{"formula": "Ag2PbCl4", "sg": "#12", "case": "lattice parameters set to Ag2PbBr4 values", "xc": "LAK", "computed minimum vertical band gap [eV]": 3.174}
{"formula": "Pt2SSe", "sg": "#115", "xc": "r2SCAN", "second-order elastic constant C33 [GPa]": 295.2, "second-order elastic constant C44 [GPa]": 22.75, "Poisson's ratio (Hill)": 0.395, "polycrystalline longitudinal sound velocity [km/s]": 4.050, "vt (polycrystal) [km/s]": 1.688, "Debye temperature ΘD from the average sound velocity [K]": 209.0}
{"formula": "SrZnCu2As2", "sg": "P-3m1", "xc": "PBEsol", "density of states within about 0.2 eV of the Fermi energy [states/eV per atom]": 0.143}
{"formula": "Hf5Ni", "sg": "#123", "xc": "r2SCAN", "remark": "without LO-TO splitting", "ω_max(Γ) [1/cm]": 147}
{"formula": "Sc3Ru2Cu", "sg": "Cmmm", "xc": "PBEsol", "B0 [GPa]": 136}
{"formula": "Cu2CdSiS2Te2", "sg": "#5", "xc": "MACE-MPA-0 (machine-learned potential)", "cell volume per atom [Å³ per atom]": 24.1}
{"formula": "NbMo2CrO6", "sg": "#146", "case": "lattice parameters set to VMo2CrO6 values", "xc": "r2SCAN", "remark": "doubtful", "density of states within about 0.2 eV of the Fermi energy [states/eV per atom]": 0.202, "spin polarisation of the electronic states near the Fermi level [%]": -77.22}
{"formula": "MnPbSeTe", "sg": "#31", "xc": "r2SCAN+rVV10", "remark": "not the ground state", "E_f [eV per atom]": -0.61}
{"formula": "KBiO2", "sg": "#15", "measured": "volume = 18.92 Å³/atom (diffraction)", "xc": "PBEsol", "cell volume per atom [Å³ per atom]": 18.8}
{"formula": "SrLa", "sg": "P-6m2", "xc": "r2SCAN", "E_f [eV per atom]": 0.16}
{"formula": "gamma-GaSe", "sg": "#160", "case": "+4.5% [11-20]/[1-100] shear strain", "measured": "unstrained GaSe (R3m): band gap = 2.0 eV", "xc": "LDA (VWN)", "computed energy gap [eV]": 0.76}
{"formula": "Sc2ZnGeN4", "sg": "#82", "case": "(110) biaxial strain, ε∥ = +2.4%, ε⊥ = 0", "xc": "PBEsol", "remark": "without LO-TO splitting", "ω_max(Γ) [1/cm]": 645}